formula, system, measured, functional, volume [Å^3/atom]
phi-AgIn2, -3% isotropic strain within the (110) plane, unstrained AgIn2 (I4/mcm): volume = 22.17 Å³/atom (diffraction), TM, 21.1